Simulation summary

| Formula | Symmetry | Case | Method | Remark | Result | experiment |
|---|---|---|---|---|---|---|
| InBr3 | C2/m | - | HSE06+D3 | - | volume 32.7 Å³ per atom | volume = 30.33 Å³/atom (diffraction) |
| BiFO₂Pb | P2₁/m | In on the Pb site (In_Pb), 1 of 6 replaced | DFT-r2SCAN | - | net spin moment of the cell 0.999 μB; largest spin moment on one atom 0.317 μB | - |
| triclinic hilgardite (B₅Ca₂ClH₂O₁₀) | P1 | neutral missing O atom (v_O) (site 5 of 10), 40-atom cell, chemical potentials of the pure elements | DFT-PBEsol | - | formation energy 6.04 eV | - |
| K3InBr4 | I4/mmm | - | DFT (LDA) | - | volume 32.0 Å³ per atom | - |
| InLiSe₂ | I4₁/amd | Sb on the Se site (Sb_Se), 1 of 16 replaced | PET-MAD-S 1.6 (machine-learned potential) | - | substitution energy 2.48 eV | - |
| AuLa₂Mg₄Ni | Amm2 | - | DFT-PBEsol | without LO-TO splitting | highest zone-center phonon 262 cm⁻¹ | - |
| MgPtSc | P31m | Au on the Pt site (Au_Pt) (next to 6 Mg and 3 Sc), 1 of 18 replaced | r²SCAN+SOC | doubtful: it includes the strain energy of another functional's geometry | substitution energy 0.85 eV | - |
| HfO2 | P42/nmc | (100) surface, 5.3 Å film | DFT-r2SCAN | doubtful: the cell's symmetry or starting geometry may have kept it from a lower structure | mean distance to the nearest neighbour 2.059 Å; distance between the film's outermost nuclei 3.744 Å; shortest distance between two atoms 2.025 Å | - |
| SrZn2Sb2O8 | P-3 | - | DFT-HSE06 | - | density 4.342 g/cm³; mean distance to the nearest neighbour 1.926 Å; lattice constant a 5.667 Å; lattice constant c 8.111 Å; mean distance from Zn to its 4 nearest neighbours 1.956 Å | - |
| C₄Ta₃Zr | I4/mmm | neutral missing Ta atom (v_Ta) (site 2 of 2), 32-site supercell | MS-PBEl | - | density of states within about 0.4 eV of the Fermi level 0.240 states/eV per atom | - |
| Ag₃AuSe₂ | R32 | Cd on the Au site (Cd_Au), 1 of 4 replaced | HLE17 | - | calculated gap between filled and empty levels 0.000 eV | - |
| AsCrPd | Pnma | (001) facet, slab thickness = 7.5 Å | PBEsol+DMFT | - | largest lasting moment of a d shell in the paramagnet 3.987 μB; largest instantaneous moment of a d shell 4.133 μB | - |